Computed values

Formula & Symmetry & Case & Theory & Result & experiment \\
\hline
ordered Ge0.5Si0.5O2 & C222_1 & ε_[001] = +2%, uniaxial & PBE & direction-averaged hole mass m_h (harmonic mean) 2.588 m0 & - \\
Mn2NiZnAl4 & Pmmm & (001) plane strained biaxially by -4.5%, remaining dimensions unchanged & PBE & average distance from each atom to its closest neighbor 2.522 Å; minimum first-shell coordination distance d_min of Mn 2.501 Å; longest Mn bond length in the first coordination shell 2.682 Å & - \\
Sc2InN3 & P-3m1 & ε_[0001] = +1%, uniaxial & r²SCAN & lattice constant a 3.226 Å; c-axis lattice parameter 7.899 Å; ρ 5.754 g/cm³; average distance from each atom to its closest neighbor 2.265 Å; minimum first-shell coordination distance d_min of Sc 2.248 Å; longest Sc bond length in the first coordination shell 2.276 Å & - \\
PbTiO2Se & P4/mmm & - & SevenNet-0 (machine-learned potential) & lowest zone-centre optic mode frequency (negative when imaginary) -423.1 cm-1 & - \\
Li2SnN2 & P-3m1 & ε_[0001] = +1.5%, uniaxial & PBEsol & ε_s 17.2 & - \\
HfO2 & Pca21 & - & PET-MAD-S 1.6 (machine-learned potential) & V/N 11.1 A^3/atom & HfO2 (P21/c): volume = 11.53 Å³/atom (diffraction) \\
MoSeTe & - & isolated sheet, uniaxially strained in-plane by -0.75%, normal to a shortest lattice vector & PBEsol & theoretical E_g 1.31 eV & - \\
MgZrBi2 & R-3m & - & PBE & D(E) averaged from about 0.2 eV below to about 0.2 eV above E_F 0.433 states/eV per atom; Fermi velocity averaged over the Fermi surface 4.891 10⁵ m/s & - \\
HfZr2Ni3Al3 & Amm2 & (001) plane strained biaxially by +2.25%, remaining dimensions unchanged & MACE-MPA-0 (machine-learned potential) & strain energy 14.65 meV atom⁻¹; average in-plane stress (tensile positive) 6.162 GPa & - \\
NbWO5 & Amm2 & - & PBE & ΔE_f -2.32 eV atom⁻¹ & - \\
InAl2PAs2 & I-4m2 & external pressure of 2 GPa & PBE+D3 & direction-averaged hole mass m_h (harmonic mean) 0.213 m0 & - \\
In4Te2SeS & P3m1 & ε_[11-20] = -0.5%, uniaxial & r²SCAN+rVV10 & theoretical E_g 0.33 eV & - \\